compound  space group  case  functional  remark  average volume per atom [Å³/atom]  experimental value
Hf3Nb3Pd2  Immm  -  DFT-PBEsol  -  18.1  -
Ni2Pt  P-3m1  -  DFT-r2SCAN  -  12.5  -
SeO2  C2/c  -  rVV10  -  15.6  SeO2 (P42/mbc): volume 14.65 Å³/atom (173 K, diffraction)
YCuSe2  C2/m  -  DFT-r2SCAN  -  23.2  -
NS2  Im-3  -  r²SCAN+D3(BJ)  -  20.7  -
Ag4Sn2SeS3Te2  P1  -  SevenNet-0+D3(BJ) (machine-learned potential)  -  27.4  -
Cs2CaH2F2  I4/mmm  at 2 GPa  DFT-PBEsol  -  20.5  -
AuSb  P63/mmc  -  DFT-PBEsol  -  23.1  -
α-VIr  -  ε_[010] = +2.4%, uniaxial  DFT (LDA)  -  13.2  unstrained VIr (Cmmm): volume 13.67 Å³/atom (diffraction)
B19 MoRh  Pmma  ε_[010] = -1.2%, uniaxial  DFT-PBEsol  -  14.1  -
NbCoNiSi2  I-4m2  -  PET-OMat-S (machine-learned potential)  -  12.9  -
ilmenite-type ZnTiO3  -  -  DFT-HSE06  -  10.3  -
Sr2CrNbO6  C2/m  -  DFT-r2SCAN  not the ground state  12.2  -
Zn2SSe  R3m  -  optB88-vdW  -  22.1  -
TaNbCo2SiGe  I-4  -  PET-OMat-S (machine-learned potential)  -  15.2  -
Sc3AlN4  Cmmm  -  DFT-r2SCAN  -  10.7  -
BaRhAl4Si2  P4/mmm  -  rev-vdW-DF2  -  19.2  -
Sr2CuZn  R3m  -  r²SCAN+SOC  -  32.8  -
Ca2MgNBi  P4/mmm  -  DFT-r2SCAN  -  21.3  -
LiCu2VS4  P-42m  -  DFT-r2SCAN  -  21.3  -
MnW3V8  P-4m2  -  DFT-r2SCAN  -  14.0  -
Ca2MnAg3Ge4  C222  -  SevenNet-l3i5 (machine-learned potential)  -  20.2  -
A15 Mo3Al  -  -  DFT (LDA)  -  14.6  -
AlOCl  Pmmn  -  rVV10  -  15.1  volume 16.71 Å³/atom (diffraction)